Computed values

Formula, Space group, System, Method, Remark, Result, observed
Cu8Ag3, C2/m, -, SevenNet-0 (machine-learned potential), without LO-TO splitting, highest optical phonon frequency at Γ 204 1/cm, -
Sr2ZrTiN4, P4mm, -, PBEsol, -, cell volume per atom 15 Å3/atom, -
orthorhombic MoReS₂Te₂, Imm2, +0.8% isotropic strain within the (001) plane, SevenNet-0 (machine-learned potential), -, strain energy 0.380 meV per atom; average in-plane stress (tensile positive) 0.336 GPa, -
tetragonal UCu₂Si₂, P4/nmm, +3% isotropic strain within the (100) plane, mBEEF, -, total magnetic moment per atom 0.5 Bohr magnetons per atom, "UCu2Si2 (I4/mmm): net moment = 0.35 μB/atom (at 2 K, by magnetisation measurements, on a single crystal)"
cubic Cr₃Sn, Pm3̄n, -, r2SCAN, -, ρ 8.497 g/cm3; average distance from each atom to its closest neighbor 2.447 Å; cell length a 4.753 Å; average Cr-site bond length (14 nearest neighbors) 2.762 Å, -
trigonal VCrGaC, P3̄m1, -, RPA@r2SCAN, -, configurational energy (P63mc ordering taken as zero) 0.921 meV per atom, -
tetragonal PrAgAl₃, I4mm, -, TM, doubtful: the cell isn't fully relaxed, cell volume per atom 20 Å3/atom, -
tetragonal Mo₃Si₂, P4/mbm, -, PET-OMat-S (machine-learned potential), -, "elastic constant C44 122.8 GPa; Hill-averaged Poisson ratio 0.355; speed of sound (longitudinal, polycrystalline) 6.233 km s⁻¹; aggregate shear-wave velocity VS 2.955 km s⁻¹; Debye temperature from elastic wave velocities 406.4 K", -
GdYIn2Al4, P4/mmm, -, HSE12s, -, bulk modulus B 70 GPa, -
triclinic C₁₂H₁₂Br₄CuN₂, P1̄, -, LDA, "doubtful: a missing or small moment may come from starting with too little spin, or none", electronic DOS in a window of about ±0.4 eV centered on the Fermi energy 0.088 states/eV per atom, -
tetragonal Ag₂Co₃, I4/mmm, -, MVS, -, electronic DOS in a window of about ±0.2 eV centered on the Fermi energy 1.038 states/eV per atom; spin polarization near the Fermi level -77.31 %; maximum site-projected spin moment 1.931 μB, -
Ca4N2BrI, R-3m, -, r2SCAN, -, cell volume per atom 22 Å3/atom, -
rhombohedral InGeTe₃, R3̄, -, r2SCAN+D3(BJ), -, E_form -0.3 eV atom⁻¹, -
Zn3V2O8, R-3m, "+2% biaxial strain in the (0001) plane, other dimensions held", HSE06, -, theoretical lowest direct band-gap energy E_dir 4.704 eV; strain energy 7.412 meV per atom; average in-plane stress (tensile positive) 5.085 GPa, "unstrained Zn3V2O8 (Cmce): band gap = 2.96 eV (powder, UV-vis absorption edge with integrating sphere)"
CaAg2, P6/mmm, -, PBEsol, -, E_form -0.2 eV atom⁻¹, "CaAg2 (KHg2 type, Imma): formation enthalpy = -72.31 kJ/mol (solution calorimetry)"
Ag3TaSeTe3, R3m, -, HSE06, -, theoretical energy band gap 0.6 eV, -